How well do first-principles methods describe NbNiB (Cmcm)?

Volume. Calculations give 11.26 Å³/atom with DFT (PBE) and 11.09 Å³/atom with DFT (r2SCAN). Experiment gives 11.41 Å³/atom (diffraction).